crystal	case	method	volume [Å^3/atom]	observed
α-WP₂	-3% biaxial strain in the (100) plane	rMS-RPBEl	14.0	unstrained WP2 (C2/m): volume = 14.60 Å³/atom (diffraction)